DFT results

| Crystal | Space group | Case | Functional | Result | measured |
|---|---|---|---|---|---|
| orthorhombic Cu<sub>2</sub>CoSnS<sub>4</sub> | Fmm2, #42 | - | DFT-PBEsol | lattice parameter a 7.535 Å; unit-cell parameter b 7.567 Å; cell length c 10.49 Å; D<sub>calc</sub> 4.807 g/cm³; mean distance to the closest neighbouring atom 2.254 Å | Cu2CoSnS4 (tetragonal, I-42m): density 4.56 g/cm³ (calculated from lattice parameters, X-ray) |
| AlTaO4 | C2/m | -1% biaxial strain in the (001) plane | DFT-PBEsol | lattice parameter a 12.04 Å; unit-cell parameter b 3.747 Å; cell length c 6.493 Å; D<sub>calc</sub> 6.466 g/cm³; mean distance to the closest neighbouring atom 1.858 Å; shortest Ta nearest-neighbour distance 1.814 Å | AlTaO4 (C2/m): a = 12.135, b = 3.776, c = 6.449 Å (database entry for the structure in Z. Anorg. Allg. Chem. 596, on the paper's own axes); unstrained AlTaO4 (alumotantite, Pbcn): density 7.47 g/cm³ |
| NaLiAu2Te2 | P-3m1 | - | DFT-PBE | lattice parameter a 4.658 Å; cell length c 8.211 Å; D<sub>calc</sub> 7.309 g/cm³; mean distance to the closest neighbouring atom 2.903 Å | - |
| monoclinic ZrMo<sub>2</sub>O<sub>8</sub> | C2/c, #15 | (010)-plane biaxial strain: +3% | DFT-PBE | lattice parameter a 11.78 Å; unit-cell parameter b 7.812 Å; cell length c 7.783 Å; D<sub>calc</sub> 4.516 g/cm³; mean distance to the closest neighbouring atom 1.844 Å; shortest O nearest-neighbour distance 1.685 Å | ZrMo2O8 (C2/c): a = 11.433, b = 7.935, c = 7.46 Å (single crystal, single-crystal diffraction, on the paper's own axes); unstrained ZrMo2O8 (monoclinic, C2/c): density 4.771 g/cm³ (powder, X-ray density, X-ray diffraction) |
| trigonal ordered In<sub>0.75</sub>Ga<sub>0.25</sub>Te<sub>0.25</sub>Se<sub>0.75</sub> | P3m1, #156 | - | PBE+D3(BJ) | lattice parameter a 4.037 Å; cell length c 16.77 Å; D<sub>calc</sub> 5.462 g/cm³; mean distance to the closest neighbouring atom 2.650 Å; shortest Te nearest-neighbour distance 2.799 Å; d<sub>max</sub> from Te to its first coordination shell 2.799 Å | - |
| VWS4 | P-6m2, no. 187 | at 1 GPa | PBE+D3(BJ) | lattice parameter a 3.140 Å; cell length c 11.72 Å; D<sub>calc</sub> 6.027 g/cm³; mean distance to the closest neighbouring atom 2.372 Å; mean distance between the vanadium site and the 6 closest atoms 2.342 Å | - |
| HgBi2TiO6 | P4mm | at 6 GPa | PBE+D3(BJ) | lattice parameter a 5.242 Å; cell length c 5.158 Å; D<sub>calc</sub> 8.932 g/cm³; mean distance to the closest neighbouring atom 1.993 Å; shortest O nearest-neighbour distance 1.793 Å; d<sub>max</sub> from O to its first coordination shell 2.043 Å | - |
| orthorhombic CdInAlO<sub>4</sub> | Imma, #74 | - | DFT-PBE | lattice parameter a 6.085 Å; unit-cell parameter b 6.424 Å; cell length c 8.959 Å; D<sub>calc</sub> 6.035 g/cm³; mean distance to the closest neighbouring atom 2.025 Å; shortest In nearest-neighbour distance 2.169 Å | - |
| orthorhombic Hf<sub>4</sub>CN<sub>3</sub> | Cmmm, #65 | (001)-plane biaxial strain: -1% | DFT-PBE | lattice parameter a 6.409 Å; unit-cell parameter b 9.058 Å; cell length c 3.256 Å; D<sub>calc</sub> 13.49 g/cm³; mean distance to the closest neighbouring atom 2.260 Å; shortest C nearest-neighbour distance 2.247 Å | - |
| tetragonal KGdCr<sub>2</sub>O<sub>6</sub> | P4/mmm, #123 | - | DFT-PBE | lattice parameter a 3.866 Å; cell length c 7.450 Å; D<sub>calc</sub> 5.911 g/cm³; mean distance to the closest neighbouring atom 2.045 Å; shortest Cr nearest-neighbour distance 1.828 Å; d<sub>max</sub> from Cr to its first coordination shell 1.948 Å | - |
| GaAlNP | P3m1 | - | DFT-PBEsol | lattice parameter a 3.460 Å; cell length c 5.801 Å; D<sub>calc</sub> 3.911 g/cm³; mean distance to the closest neighbouring atom 2.058 Å | - |
| BC2N | P2221 | at 4 GPa | DFT-PBE | lattice parameter a 3.589 Å; unit-cell parameter b 3.638 Å; cell length c 3.595 Å; D<sub>calc</sub> 3.455 g/cm³; mean distance to the closest neighbouring atom 1.550 Å; shortest C nearest-neighbour distance 1.536 Å | - |
| orthorhombic MnFe<sub>2</sub>Pd<sub>2</sub>Ni<sub>7</sub> | Pmm2, #25 | +1.6% uniaxial strain parallel to [010] | DFT-PBE | lattice parameter a 3.601 Å; unit-cell parameter b 3.712 Å; cell length c 10.88 Å; D<sub>calc</sub> 9.024 g/cm³; mean distance to the closest neighbouring atom 2.527 Å; shortest Fe nearest-neighbour distance 2.458 Å | - |
| Sn2Si3Ge5 | Imm2 | +2% biaxial strain in the (001) plane | DFT-PBE | lattice parameter a 4.207 Å; unit-cell parameter b 21.10 Å; cell length c 5.731 Å; D<sub>calc</sub> 4.471 g/cm³; mean distance to the closest neighbouring atom 2.484 Å; shortest Ge nearest-neighbour distance 2.436 Å | - |
| Sr2MgMoO6 | I4/m | - | DFT-PBEsol | lattice parameter a 5.539 Å; cell length c 7.949 Å; D<sub>calc</sub> 5.332 g/cm³; mean distance to the closest neighbouring atom 2.062 Å | a = 5.571, c = 7.923 Å (298 K, neutron powder diffraction) |
| orthorhombic TaVWN<sub>3</sub> | Amm2, #38 | -1.2% uniaxial strain parallel to [001] | DFT-r2SCAN | lattice parameter a 2.813 Å; unit-cell parameter b 2.872 Å; cell length c 14.62 Å; D<sub>calc</sub> 12.87 g/cm³; mean distance to the closest neighbouring atom 2.142 Å; shortest Ta nearest-neighbour distance 2.147 Å | - |
| hexagonal ordered AlSe<sub>0.5</sub>S<sub>0.5</sub> | P-6m2, #187 | (0001)-plane biaxial strain: +0.8% | PBE+D3(BJ) | lattice parameter a 3.668 Å; cell length c 15.90 Å; D<sub>calc</sub> 2.958 g/cm³; mean distance to the closest neighbouring atom 2.392 Å; shortest Al nearest-neighbour distance 2.348 Å; d<sub>max</sub> from Al to its first coordination shell 2.569 Å | - |
| MgAl2ZrO6 | R32 | at 6 GPa | DFT-PBE | lattice parameter a 5.106 Å; cell length c 12.47 Å; D<sub>calc</sub> 4.697 g/cm³; mean distance to the closest neighbouring atom 1.906 Å; shortest O nearest-neighbour distance 1.871 Å; d<sub>max</sub> from O to its first coordination shell 2.010 Å | - |
| TaNbCo3Cu3 | P-6m2 | +1.2% biaxial strain in the (11-20) plane | DFT-r2SCAN | lattice parameter a 5.241 Å; cell length c 4.252 Å; D<sub>calc</sub> 10.65 g/cm³; mean distance to the closest neighbouring atom 2.510 Å; shortest Co nearest-neighbour distance 2.490 Å; d<sub>max</sub> from Co to its first coordination shell 2.714 Å | - |
| cubic ZrNi<sub>2</sub> | Fd-3m, #227 | - | DFT-PBE | lattice parameter a 6.970 Å; D<sub>calc</sub> 8.185 g/cm³; mean distance to the closest neighbouring atom 2.606 Å | a = 6.902 Å (polycrystal, powder XRD) |
| body-centered cubic Ba | - | - | DFT-PBEsol | lattice parameter a 4.889 Å; D<sub>calc</sub> 3.903 g/cm³; mean distance to the closest neighbouring atom 4.234 Å | a = 5.02 Å (bcc, 298 K), density 3.62 g/cm³ (298 K) |
| tetragonal Pt<sub>2</sub>Si | - | - | DFT-PBEsol | lattice parameter a 3.928 Å; cell length c 5.951 Å; D<sub>calc</sub> 15.13 g/cm³; mean distance to the closest neighbouring atom 2.464 Å; shortest Pt nearest-neighbour distance 2.464 Å; d<sub>max</sub> from Pt to its first coordination shell 2.975 Å | a = 3.933, c = 5.91 Å (α, ZrH2 type, at 34 at.% Si), density 15.196 g/cm³ (α, ZrH2 type, at 34 at.% Si, X-ray density) |
| trigonal Na<sub>4</sub>PNCl<sub>2</sub> | P3m1, #156 | - | DFT-PBE | lattice parameter a 4.068 Å; cell length c 11.97 Å; D<sub>calc</sub> 2.011 g/cm³; mean distance to the closest neighbouring atom 2.491 Å | - |
| NaLaMn2O6 | P4/mmm | no spin | DFT-PBEsol | lattice parameter a 3.741 Å; cell length c 7.358 Å; D<sub>calc</sub> 5.932 g/cm³; mean distance to the closest neighbouring atom 1.983 Å | - |
| monoclinic ordered GeS<sub>0.25</sub>Se<sub>0.5</sub>Te<sub>0.25</sub> | Pm, #6 | +1.2% uniaxial strain parallel to [100] | rev-vdW-DF2 | lattice parameter a 4.504 Å; unit-cell parameter b 3.902 Å; cell length c 11.03 Å; D<sub>calc</sub> 5.209 g/cm³; mean distance to the closest neighbouring atom 2.560 Å; shortest Ge nearest-neighbour distance 2.414 Å | - |
| orthorhombic VNiCu | Imm2, #44 | -1.5% uniaxial strain parallel to [001] | DFT-PBEsol | lattice parameter a 2.498 Å; unit-cell parameter b 3.663 Å; cell length c 7.406 Å; D<sub>calc</sub> 8.487 g/cm³; mean distance to the closest neighbouring atom 2.453 Å; shortest Ni nearest-neighbour distance 2.466 Å | - |
| rhombohedral CaHgH<sub>3</sub> | R3c, #161 | - | DFT-PBEsol | lattice parameter a 5.368 Å; cell length c 16.79 Å; D<sub>calc</sub> 5.793 g/cm³; mean distance to the closest neighbouring atom 1.953 Å | - |
| trigonal ordered In<sub>0.25</sub>Ga<sub>0.125</sub>Al<sub>0.625</sub>N | P3m1, #156 | (0001)-plane biaxial strain: +1.6% | DFT-PBE | lattice parameter a 3.293 Å; cell length c 21.01 Å; D<sub>calc</sub> 4.598 g/cm³; mean distance to the closest neighbouring atom 1.940 Å; shortest Ga nearest-neighbour distance 1.955 Å; d<sub>max</sub> from Ga to its first coordination shell 2.001 Å | - |
| trigonal Zn<sub>3</sub>SSe<sub>2</sub> | P3m1, #156 | +0.5% uniaxial strain parallel to [1-100] | DFT-PBEsol | lattice parameter a 3.934 Å; cell length c 9.600 Å; D<sub>calc</sub> 5.002 g/cm³; mean distance to the closest neighbouring atom 2.379 Å; shortest Zn nearest-neighbour distance 2.321 Å; d<sub>max</sub> from Zn to its first coordination shell 2.444 Å | - |
| w-AlN | - | - | DFT-PBE | lattice parameter a 3.130 Å; cell length c 5.018 Å; D<sub>calc</sub> 3.198 g/cm³; mean distance to the closest neighbouring atom 1.902 Å | a = 3.112 Å (wurtzite, 300 K), density 3.3 g/cm³ (ceramic, 99% purity) |
| orthorhombic Sr<sub>4</sub>VNbO<sub>8</sub> | Cmmm, #65 | - | PBE+U | lattice parameter a 5.692 Å; unit-cell parameter b 12.71 Å; cell length c 5.652 Å | - |
| trigonal RuCo<sub>2</sub>Si<sub>6</sub> | P-3m1, #164 | (11-20)-plane biaxial strain: +1% | DFT-PBEsol | lattice parameter a 3.793 Å; cell length c 9.743 Å; D<sub>calc</sub> 5.356 g/cm³; mean distance to the closest neighbouring atom 2.296 Å; shortest Ru nearest-neighbour distance 2.432 Å; d<sub>max</sub> from Ru to its first coordination shell 2.536 Å | - |